| compound | symmetry | case | experimental value | method | average volume per atom [Å³/atom] |
|---|---|---|---|---|---|
| CdCl2 | R-3m | +1.6% uniaxial strain along [11-20] | unstrained CdCl2 (R-3m): volume 24.94 Å³/atom (diffraction) | PBE+D4 | 25 |
| ZnO (zinc oxide) | - | at 6 GPa | ZnO (P63mc) at ambient pressure: volume 11.90 Å³/atom (298 K, diffraction) | PET-MAD-S 1.6 (machine-learned potential) | 11 |
| MgZn2S3 | I-4m2 | - | - | PBEsol | 20 |
| calcite-type MgCO$_{3}$ | - | at 6 GPa | MgCO3 (R-3c) at ambient pressure: volume 9.31 Å³/atom (diffraction) | PET-MAD-S 1.6 (machine-learned potential) | 9 |
| body-centered cubic Ag | - | - | Ag (Fm-3m): volume 16.87 Å³/atom (diffraction) | optB86b-vdW | 17 |
| zinc-blende AlAs | F-43m | - | volume 22.67 Å³/atom (diffraction) | PBE | 24 |
| VNbC$_{2}$ (vanadium niobium carbide) | P$\bar{6}$m2 | - | - | r2SCAN | 12 |
| ZrWSi$_{2}$ (zirconium tungsten silicide) | P$\bar{6}$m2 | - | - | r2SCAN | 17 |
| Ti2CGe MAX phase | P63/mmc | - | - | r2SCAN | 13 |
| MgBeSe$_{2}$ (magnesium beryllium selenide) | P3m1 | - | - | LDA+SOC | 21 |
| Sr2NH | R-3m | - | - | PET-OMAD-S (machine-learned potential) | 19 |
| anti-NiAs-type NbN | - | - | volume 10.55 Å³/atom (diffraction) | r2SCAN | 11 |
| CaF2-type PtGa$_{2}$ | - | - | volume 17.21 Å³/atom (diffraction) | PBEsol | 17 |
| intermetallic TiTaAl$_{2}$ | P4/mmm | - | - | r2SCAN | 16 |
| TiNbMo2 | P2/m | - | - | MACE-MPA-0 (machine-learned potential) | 16 |
| L12 Pt$_{3}$In | - | -0.5% biaxial strain parallel to (001) | unstrained Pt3In (Pm-3m): volume 15.86 Å³/atom (diffraction) | vdW-DF-C09 | 16 |
| 2H-LiNbS$_{2}$ | P6$_{3}$/mmc | at 12 GPa | LiNbS2 (P63/mmc) at ambient pressure: volume 15.49 Å³/atom (diffraction) | LDA | 14 |
| NaLiCl$_{2}$ (sodium lithium chloride) | P4/mmm | - | - | PET-OMAD-S (machine-learned potential) | 19 |
| Ru$_{2}$AlSi (ruthenium aluminum silicide) | P4/mmm | (1,1) superlattice | - | optB86b-vdW | 13 |
| intermetallic TiAl$_{3}$ | Cmmm | - | - | PBE | 16 |
| intermetallic NbW | Pm$\bar{3}$m | - | - | PET-OMAD-S (machine-learned potential) | 17 |
| intermetallic NiAl$_{3}$ | P$\bar{6}$m2 | - | - | vdW-DF2 | 15 |
| GaSb (gallium antimonide) | - | -2.4% biaxial strain parallel to (001) | - | PBEsol | 28 |
| cubic TaC | - | - | volume 11.04 Å³/atom (diffraction) | PBEsol | 11 |